Formula & Space group & System & Theory & Calculated energy band gap [eV] & experimental value \\
\hline
RbBe2F5 & C2, no. 5 & +4.5% shear, axes [001] and [010] & GGA-PBEsol & 7.23 & - \\
In3GaAs4 & R3m, no. 160 & - & HISS & 0.59 & In0.75Ga0.25As (alloy, F-43m): band gap = 0.57 eV (12 K, band-to-band photoluminescence peak) \\
TlIn4Cl2Br3 & C2/m, no. 12 & - & HSE & 1.98 & - \\
TiPt2 & I4/mmm, no. 139 & using the HfPt2 cell parameters & HSE & 0.00 & - \\
CdZn2In2O6 & R3m & at 5 GPa & HSE & 2.13 & - \\
RaMgPH & P3m1, no. 156 & +0.5% biaxial strain parallel to (0001) & HSEsol & 2.58 & - \\
Ga5PAs4 & I-4m2, no. 119 & -0.8% biaxial strain parallel to (001) & DFT-LDA & 0.50 & GaP0.2As0.8 (alloy, F-43m): band gap = 1.67 eV (polycrystal, 1e+17 carriers per cm³, 300 K, direct, electroreflectance) \\
MgZrFe4 & F-43m, no. 216 & - & r2SCAN+rVV10 & 0.00 & - \\
In6P4SbAs & Cm, no. 8 & - & HSE & 0.40 & - \\
Cd2HgBe2S5 & R3m, no. 160 & - & HISS & 2.49 & - \\
silver(I) dicyanamide & Pnma, no. 62 & +2% biaxial strain parallel to (001) & r²SCAN & 4.06 & - \\
SrMnF6 & R-3m, no. 166 & - & HSE & 5.37 & - \\
P2OS2 & Cmc2_1, no. 36 & - & HSE06+D3(BJ) & 2.12 & - \\
In5Al3Sb8 & Cm, no. 8 & - & GGA-PBEsol & 0.24 & - \\
Sc2NiIr & Cmmm & - & vdW-DF3-opt2 & 0.00 & - \\
zincblende zinc(II) sulfide & F-43m, no. 216 & under biaxial strain of -3% in the (111) plane, other dimensions fixed & HSEsol & 3.43 & unstrained ZnS (zincblende, F-43m): band gap = 3.68 eV (300 K) \\
Ta2Ru3Al & Cmmm, no. 65 & - & HSE & 0.00 & - \\
MgCu2SiSe3Te & Cm, no. 8 & - & HSEsol+SOC & 1.74 & - \\
Hf2CrIn & P4/mmm, no. 123 & [100] axis strained by +2.4%, remaining dimensions unchanged & HSE & 0.00 & - \\
Ge4S2Se5Te & P3m1, no. 156 & - & HSE & 0.00 & - \\
Sn4GeSi3 & R3m, no. 160 & - & r²SCAN & 0.00 & - \\
ecandrewsite (zinc metatitanate) & - & - & HSE & 4.86 & band gap = 3.06 eV \\
MgPdF6 & Fm-3m, no. 225 & - & HSE & 3.79 & - \\
W2MoRu & Fm-3m & on the lattice of Nb2MoRu & mBEEF & 0.00 & - \\